{"formula": "monoclinic Ti4NbTe8", "sg": "Cm, monoclinic", "xc": "r2SCAN+rVV10", "remark": "the magnetic order is undecided", "maximum local moment m_max [μB]": 0.75, "saturation magnetisation μ_0M_s [T]": 0.09, "magnitude of the spin polarization at the Fermi level [%]": 20, "energy by which FM order is favored over the best competing order [meV per magnetic atom]": 2}
{"formula": "orthorhombic HfCoGe2", "sg": "Pbam, orthorhombic", "xc": "DFT (r2SCAN)", "maximum local moment m_max [μB]": 1.04, "saturation magnetisation μ_0M_s [T]": 0.00, "magnitude of the spin polarization at the Fermi level [%]": 0.00, "energy by which FM order is favored over the best competing order [meV per magnetic atom]": -7}
{"formula": "cubic LiCo5S8", "sg": "F-43m, cubic", "xc": "DFT (r2SCAN)", "maximum local moment m_max [μB]": 1.95, "saturation magnetisation μ_0M_s [T]": 0.11, "magnitude of the spin polarization at the Fermi level [%]": 85, "energy by which FM order is favored over the best competing order [meV per magnetic atom]": 32}
{"formula": "Fe8Co", "sg": "I4/mmm", "xc": "DFT (r2SCAN)", "maximum local moment m_max [μB]": 2.86, "saturation magnetisation μ_0M_s [T]": 2.57, "magnitude of the spin polarization at the Fermi level [%]": 65, "energy by which FM order is favored over the best competing order [meV per magnetic atom]": 214}
{"formula": "monoclinic Bi3MnO7", "sg": "Pm, monoclinic", "xc": "r2SCAN+U", "remark": "the magnetic order is undecided", "maximum local moment m_max [μB]": 2.68, "saturation magnetisation μ_0M_s [T]": 0.23, "energy by which FM order is favored over the best competing order [meV per magnetic atom]": -1}
{"formula": "orthorhombic CrO(PO4)", "sg": "Pnma, orthorhombic", "xc": "HSE06+D3", "maximum local moment m_max [μB]": 0.80, "saturation magnetisation μ_0M_s [T]": 0.00, "energy by which FM order is favored over the best competing order [meV per magnetic atom]": -5}
{"formula": "tetragonal CaCoN", "sg": "P4_2/mmc, tetragonal", "xc": "DFT (r2SCAN)", "maximum local moment m_max [μB]": 1.40, "saturation magnetisation μ_0M_s [T]": 0.00, "energy by which FM order is favored over the best competing order [meV per magnetic atom]": -241}
{"formula": "Nd2Fe15Al2", "sg": "R-3m", "xc": "DFT (r2SCAN)", "remark": "4f moments left out", "maximum local moment m_max [μB]": 2.81, "saturation magnetisation μ_0M_s [T]": 1.58, "magnitude of the spin polarization at the Fermi level [%]": 59, "energy by which FM order is favored over the best competing order [meV per magnetic atom]": 98}
{"formula": "6H-BaFeO3", "sg": "P63/mmc", "xc": "r2SCAN+U", "remark": "the magnetic order is undecided", "maximum local moment m_max [μB]": 3.80, "saturation magnetisation μ_0M_s [T]": 0.00, "magnitude of the spin polarization at the Fermi level [%]": 0.00, "energy by which FM order is favored over the best competing order [meV per magnetic atom]": -7, "experiment": "BaFeO3 (cubic perovskite, Pm-3m): saturation moment per atom 0.7 μB (powder, in a saturating field, magnetisation)"}
{"formula": "Ca3Mo2O7", "sg": "Cmc21", "xc": "DFT (r2SCAN)", "maximum local moment m_max [μB]": 0.87, "saturation magnetisation μ_0M_s [T]": 0.00, "energy by which FM order is favored over the best competing order [meV per magnetic atom]": -117}
{"formula": "HgCr2O4", "sg": "Fd-3m", "xc": "r2SCAN+U", "maximum local moment m_max [μB]": 2.50, "saturation magnetisation μ_0M_s [T]": 0.85, "energy by which FM order is favored over the best competing order [meV per magnetic atom]": 3, "experiment": "ordered moment 1.74 μB (for Cr, assuming a single magnetic phase, at a low temperature, by neutron diffraction, on a polycrystal)"}
{"formula": "LiCaFeN2", "sg": "P21/c", "xc": "DFT (r2SCAN)", "maximum local moment m_max [μB]": 3.11, "saturation magnetisation μ_0M_s [T]": 0.00, "energy by which FM order is favored over the best competing order [meV per magnetic atom]": -625}